Calculated properties

ScMnSi (Pnma) / r2SCAN meta-GGA / density of states within about 0.4 eV of the Fermi energy: 0.646 states/eV per atom / max. atomic spin moment ms: 3.050 Bohr magnetons
Sc6Ru3Ir2 (Immm) / GGA-PBEsol / heat of formation: -0.6 eV per atom
PtCd7 (Fm-3m) / r2SCAN meta-GGA / volume: 20 Å^3/atom
Ca3SeTe2 (P-3m1) / HSE06 hybrid DFT / bulk modulus K: 43 GPa
Cs4Ag2AsP (Amm2) / MACE-MPA-0+D3(BJ) (machine-learned potential) / arithmetic mean of the Voigt and Reuss shear moduli: 10.00 GPa / isotropic Young's modulus in the Voigt–Reuss–Hill (VRH) scheme: 25.95 GPa / ν (Hill average): 0.297 / longitudinal wave speed cL in a polycrystal: 2.588 km s⁻¹ / S-wave velocity of the polycrystalline material: 1.390 km s⁻¹ / Debye characteristic temperature from elastic data: 142.3 K
U2Ti (P6/mmm) / SCAN / density of states within about 0.2 eV of the Fermi energy: 1.505 states/eV per atom / Fermi velocity averaged over the Fermi surface: 2.265 10⁵ m/s
YScInN3 (Imm2) / MS2 / average electron effective mass: 0.41 m_e
Sc4P2SbAsO16 (Immm), +2.4% uniaxial strain along [010], other dimensions held / GGA-PBEsol / lowest photon energy hν with α ≥ 10 μm⁻¹: 4.425 eV / spectral reflectance at 589 nm: 15.41 % / optical constant n at 589 nm: 2.289 / optical constant k at λ = 589 nm: 0.081 / optical constant n at 193 nm: 2.293 / optical constant k at λ = 193 nm: 0.896
RbNa2VO4 (I-42m) / GGA-PBEsol / computed smallest valence-to-conduction band gap at the same k-point: 3.799 eV
CrBi3Se6S2 (C2/m), at the lattice parameters of CrSb3Se6S2 / vdW-DF2 / net spin moment: 0.1 Bohr magnetons per atom
SrPdCu4 (P-6m2), (0001) biaxial strain, ε = -0.75% / BLYP (remark: doubtful: the k-mesh, or the interpolation on it, may be too coarse) / density of states within about 0.2 eV of the Fermi energy: 0.274 states/eV per atom
Hf9Ta2NbO3 (P-3m1) / MS0 / density of states within about 0.4 eV of the Fermi energy: 0.633 states/eV per atom
SeTe (C2/m), -1% biaxial strain in the (001) plane / HSE06+D3(BJ) / computed band gap Eg: 0.0 eV [experiment: unstrained Se0.5Te0.5 (alloy, P3121): optical gap = 0.75 eV (approximate, nominal composition, optical absorption)]
MoNi5Al4 (P4/mmm), biaxially strained by +1.5% in the (001) plane, cell otherwise fixed / r2SCAN meta-GGA / density of states within about 0.2 eV of the Fermi energy: 0.619 states/eV per atom / strain energy: 6.227 meV per atom / ⟨σ∥⟩ (tension positive): 5.688 GPa
HfTi2Cr2N5 (R-3m) / DFT-LDA (remark: not the ground state; doubtful) / spin polarization around the Fermi energy: 3.33 %
AsF3 (P6_3), at p = 4 GPa / HSE06+D3 / computed band gap Eg: 6.9 eV
ordered Li2Sn0.5Si0.5S3 (P1), under uniaxial strain of +1.5% in the [100] direction / r2SCAN meta-GGA / lowest photon energy hν with α ≥ 10 μm⁻¹: 3.186 eV / spectral reflectance at 589 nm: 15.76 % / optical constant n at 589 nm: 2.317 / optical constant k at λ = 589 nm: 0.000 / optical constant n at 193 nm: 2.375 / optical constant k at λ = 193 nm: 1.180
CuBS2 (P2_1), uniaxial [001] strain of +1.5%, laterally clamped / GGA-PBEsol / average electron effective mass: 0.77 m_e
LuGaSn2 (P4/nmm) / PET-OMAD-S (machine-learned potential) / heat of formation: -0.4 eV per atom
MnRhZn6 (Fm-3m) / WC / net spin moment: 0.3 Bohr magnetons per atom
Fe3PdNi12 (P4/mmm) / PET-OMat-S (machine-learned potential) / bulk modulus K: 179 GPa
CoCu7 (Fm-3m) / GGA-PBEsol (remark: not the ground state) / unit cell dimension a: 7.099 Å / density: 9.354 g/cm3 / ⟨dNN⟩: 2.510 Å
ZrSe3 (Cmcm), -2% biaxial strain in the (010) plane / r²SCAN+D3(BJ) / computed band gap Eg: 0.2 eV [experiment: unstrained ZrSe3 (ZrSe3 type, P21/m): optical gap = 1.2 eV (optical absorption)]
LaAu4Zn3 (P4/mmm) / HSE06 hybrid DFT / heat of formation: -0.4 eV per atom
RhCo4Ga5 (P4/mmm), under uniaxial strain of +1% in the [001] direction / HSE06 hybrid DFT / net spin moment: 0.4 Bohr magnetons per atom
CuGaTeS (Cc), +2% biaxial strain in the (001) plane / TASK / computed smallest valence-to-conduction band gap at the same k-point: 1.313 eV
BiI3-type FeCl3 / MS2 (remark: not the ground state) / density of states within about 0.2 eV of the Fermi energy: 0.662 states/eV per atom / spin polarization around the Fermi energy: -100 % / max. atomic spin moment ms: 0.885 Bohr magnetons [experiment: ordered moment = 4.3 μB (for Fe, 4.2 K, neutron diffraction)]
Fe5CoNi (R3m), (10-10) biaxial strain, ε = +1.5% / MEAM (force field) / volume: 12 Å^3/atom
Ga6AlN2Sb5 (Cm) / PET-OMat-S (machine-learned potential) / volume: 24 Å^3/atom
MgGeO2 (I4mm) / DFT-LDA / computed smallest valence-to-conduction band gap at the same k-point: 2.061 eV
ScSbS2 (C2/c) / GGA-PBEsol / density of states within about 0.2 eV of the Fermi energy: 0.163 states/eV per atom
MnPt2Co (I4/mmm) / SevenNet-l3i5 (machine-learned potential) (remark: not the ground state) / volume: 14 Å^3/atom